Calculated properties

CoNi2Pd (space group P3m1) by MACE-MPA-0 (machine-learned potential) → incompressibility 194 GPa
Mn2InB2 (space group Cmmm) by PET-OMat-S (machine-learned potential) → incompressibility 154 GPa
YInGa2O6 (space group P-3m1) by MACE-MPA-0 (machine-learned potential) → incompressibility 162 GPa
ordered InP0.5Sb0.5 (space group P-4m2) by LDA → incompressibility 57 GPa
OsPt2Ni (space group P4/mmm) by PET-OMat-S (machine-learned potential) → incompressibility 261 GPa
Ti2Hf2VN5 (space group I4mm) by PET-OMat-S (machine-learned potential) → incompressibility 254 GPa
vacancy-ordered double perovskite Rb2SnBr6 by MACE-MPA-0 (machine-learned potential) → incompressibility 9 GPa [measured: bulk modulus 13.3 GPa (Brillouin scattering / ultrasonics)]
B4 MgO by PBE → incompressibility 112 GPa [measured: MgO (Fm-3m): bulk modulus 167 GPa (300 K)]
wurtzite ZnS (space group P6_3mc), started as wurtzite by Stillinger-Weber (force field) → incompressibility 80 GPa [measured: bulk modulus 76.4 GPa (single crystal)]
LaPbAlNbO6 (space group P4_2/mmc) by MACE-MPA-0 (machine-learned potential) → incompressibility 189 GPa
CdHg4ZnS6 (space group Cm) by Stillinger-Weber (force field) → incompressibility 67 GPa
K2WCl6 (space group Fm-3m) by PBE → incompressibility 13 GPa
δ-WN by PBEsol → incompressibility 406 GPa [measured: bulk modulus 342 GPa (powder, hydrostatic volume compression)]
cuprite (Cu2O) by PBEsol → incompressibility 136 GPa [measured: bulk modulus 110 GPa (cuprite, 300 K, adiabatic)]
ordered HgS0.5Se0.5 (space group P3m1) by MACE-MPA-0 (machine-learned potential) → incompressibility 43 GPa
SnHfSSe3 (space group P3m1) by PET-MAD-S 1.6+D3(BJ) (machine-learned potential) → incompressibility 37 GPa
Mo by PBEsol → incompressibility 282 GPa [measured: bulk modulus 261 GPa (fiber)]
CuGa2Al3O8 (space group P1) by MACE-MPA-0 (machine-learned potential) (remark: doubtful) → incompressibility 170 GPa
Ta2NbVSi2 (space group P3m1) by PET-OMat-S (machine-learned potential) → incompressibility 159 GPa
RuNiCu2 (space group Pmm2) by MACE-MPA-0 (machine-learned potential) → incompressibility 166 GPa
TiMoN2 (space group P4/mmm) by MACE-MPA-0 (machine-learned potential) → incompressibility 280 GPa
ordered Hf0.5Zr0.5 (space group R-3m) by PBEsol → incompressibility 103 GPa
Ga2AlN2As (space group P3m1) by PET-OMat-S (machine-learned potential) → incompressibility 106 GPa
Fe2MnNi3B6 (space group Amm2) by SevenNet-0 (machine-learned potential) → incompressibility 219 GPa